DFT results

## tetragonal MgTi2Rh3 in P4/mmm, #123
optB88-vdW results
remark: doubtful: it includes the strain energy of another functional's geometry
formation energy: -0.80 eV/atom

## monoclinic ScAlCl6 in C2, #5
rVV10 results
calculated band gap: 3.50 eV

## monoclinic Li2YScSe4 in P2/m, #10
GGA-PBEsol results
elastic Debye temperature: 308.6 K

## Ca6ZrSe8 in Fm-3m
HSE results
volume: 27.4 Å³/atom

## monoclinic PdTe5 in P2/m, #10, +5.4% shear, axes [100] and [010]
WC results
density of states within about 0.2 eV of the Fermi level: 0.422 states/eV per atom
energy relative to the unstrained cell: 9.095 meV/atom
shear stress: 1.948 GPa

## tetragonal CoNiCu4 in P4/mmm, #123
PBEsol+SOC results
magnetic moment: 0.27 μB/atom

## tetragonal Pt2CuAl in P4/mmm, #123
PET-OMAD-S (machine-learned potential) results
remark: without LO-TO splitting
highest zone-center phonon: 260 cm-1

## tetragonal manganese aluminum germanide in I4mm, #107, using the MnAlSi cell parameters
GGA-PBEsol results
lowest optical phonon at the zone centre (negative if imaginary): 263.2 cm⁻¹

## tetragonal aluminum nitride in P4_2/mnm, #136, biaxial ε∥ = -2%, (110) plane
GGA-PBEsol results
calculated smallest direct gap: 3.957 eV
lab value: AlN (F-43m): smallest direct gap = 5.93 eV (film, spectroscopic ellipsometry)

## orthorhombic YRhAuCu in Pmmm, #47, using the YRhAuAg cell parameters
rev-vdW-DF2 results
density of states within about 0.2 eV of the Fermi level: 0.152 states/eV per atom
mean Fermi velocity: 6.787 10⁵ m/s

## orthorhombic Ga2InAsSb2 in Imm2, #44
N12 results
shear modulus (Hill average): 29.96 GPa
Young's modulus (Hill average): 75.08 GPa
Poisson's ratio (Hill average): 0.253
Vickers hardness (empirical estimate): 4.524 GPa
longitudinal speed of sound in a polycrystal: 4.033 km/s
transverse speed of sound in a polycrystal: 2.319 km/s

## tetragonal Li3InAl2S6 in I-4, #82
MVS results
electron effective mass: 0.53 m_e

## monoclinic Cs2MoO2S2 in C2/c, #15
SevenNet-l3i5 (machine-learned potential) results
volume: 31.7 Å³/atom

## HfAu4Al3 in P4/mmm
PET-OMat-S (machine-learned potential) results
elastic constant C44: 31.65 GPa
Poisson's ratio (Hill average): 0.418
longitudinal speed of sound in a polycrystal: 3.459 km/s
transverse speed of sound in a polycrystal: 1.301 km/s
elastic Debye temperature: 170.0 K

## orthorhombic CdZn2Se2Te in Cmc2_1, #36
SOGGA11-X results
calculated smallest direct gap: 3.739 eV

## tetragonal NbRhPtPd in I-4m2, #119
SevenNet-0 (machine-learned potential) results
lowest optical phonon at the zone centre (negative if imaginary): 69.56 cm⁻¹